Calculated properties

Crystal & Symmetry & System & Method & Remark & Result & experiment \\
\hline
AlLiMg$_{2}$S$_{4}$ & Pmn2$_{1}$ & - & r2SCANh & - & theoretical band gap E$_{g}$ 5.1 eV & - \\
BaI$_{7}$LaPb & C2/m & - & r²SCAN & - & volume per atom 69 Å³/atom & - \\
IK$_{5}$O$_{6}$ & C2/m & - & r²SCAN & - & volume per atom 17 Å³/atom & - \\
LiMnO$_{3}$Rb & Cmcm & - & r2SCAN+U & - & ΔE$_{f}$ -1.9 eV per atom & - \\
ordered CuIn$_{0.5}$Ga$_{0.5}$S$_{2}$ & I$\bar{4}$ & - & PBE & - & volume per atom 20 Å³/atom & - \\
Ir$_{2}$SiZr$_{2}$ & I4/mmm & NSP calculation & r²SCAN & - & theoretical density 10.04 g cm⁻³; crystal binding energy relative to isolated atoms 6.31 eV per atom; density of states at the Fermi energy 1.043 per eV per atom & - \\
ordered Ba$_{0.5}$Sr$_{0.5}$SiO$_{3}$ & P2$_{1}$ & - & r²SCAN & - & shear modulus 33 GPa; E 84 GPa & - \\
beta-thallium metal & - & - & r²SCAN & - & volume per atom 30 Å³/atom & volume = 29.25 Å³/atom (diffraction) \\
BaCl$_{3}$Cs & P4/nmm & - & HSE06 & - & theoretical direct gap E$_{g}$^dir 6.60 eV & - \\
Cs$_{5}$Fe$_{2}$P$_{4}$ & C2 & - & r²SCAN & - & ΔE$_{f}$ -0.4 eV per atom & - \\
Ho3NiGe2 & Pnma & - & r²SCAN & 4f moments left out & total magnetic moment per atom 0.1 μ_B/atom & - \\
Os$_{2}$TaTi & Fm$\bar{3}$m & - & PBE & - & volume per atom 16 Å³/atom & - \\
Cl$_{4}$O$_{4}$S$_{3}$ & P1 & - & HSE06 & - & theoretical band gap E$_{g}$ 3.5 eV & - \\
AgLi$_{2}$O$_{4}$V & I$\bar{4}$2m & - & r2SCAN+rVV10 & - & theoretical density 4.25 g cm⁻³; energy relative to the most stable decomposition products 27 meV atom⁻¹; crystal binding energy relative to isolated atoms 4.96 eV per atom & - \\
B$_{2}$CuRh$_{2}$Tb & Cmmm & - & r²SCAN & - & volume per atom 13 Å³/atom & - \\
ordered Rb$_{0.5}$K$_{1.5}$O & P$\bar{4}$m2 & start: r²SCAN & G0W0@r2SCAN & - & smallest vertical quasi-particle gap at the G₀W₀ level with an r²SCAN reference 3.45 eV; E$_{g}$,dir − E$_{g}$ (G0W0 on r2SCAN) 0.09 eV & - \\
CaGaSi & P$\bar{6}$m2 & - & r²SCAN & - & theoretical density 3.57 g cm⁻³; crystal binding energy relative to isolated atoms 3.73 eV per atom; density of states at the Fermi energy 0.29 per eV per atom & - \\
Tl2NiF6 & Fm-3m & - & r²SCAN & - & volume per atom 17 Å³/atom & - \\
β-dipotassium ditelluride & - & - & r2SCAN+rVV10 & - & theoretical density 3.41 g cm⁻³; energy relative to the most stable decomposition products 17 meV atom⁻¹; crystal binding energy relative to isolated atoms 2.71 eV per atom & - \\
copper(I) tetracyanoborate & P$\bar{4}$3m & - & r²SCAN & - & volume per atom 16 Å³/atom & - \\
MoN$_{2}$Rb & R$\bar{3}$m & NSP calculation & PBE & - & shear modulus 72 GPa; E 176 GPa & - \\
molybdenum trichloride oxide & P2$_{1}$/c & - & r2SCAN+rVV10 & - & theoretical density 3.19 g cm⁻³; energy relative to the most stable decomposition products -5 meV atom⁻¹; crystal binding energy relative to isolated atoms 3.98 eV per atom & density = 3.151 g/cm³ (monoclinic, single crystal, X-ray density, X-ray diffraction) \\
tantalum oxide nitride & I4$_{1}$md & - & r²SCAN & - & theoretical density 8.93 g cm⁻³; energy relative to the most stable decomposition products 75 meV atom⁻¹; crystal binding energy relative to isolated atoms 7.27 eV per atom & - \\
O3-NaO$_{2}$Ti & R$\bar{3}$m & double counting: following, kelvin: 600 & PBEsol+DMFT at 600 K, paramagnetic & - & PM-state E$_{gap}$ (DMFT) 0.0 eV; DMFT mass enhancement 1.8; linear specific-heat coefficient γ (DMFT, per f.u.) 9.7 mJ/(mol K²); largest dynamically screened local magnetic moment along a single axis in the paramagnetic phase (DMFT) 0.4 μB; largest equal-time local moment ⟨m_z²⟩^(1/2) from dynamical mean-field theory (DMFT) 1.35 μB & - \\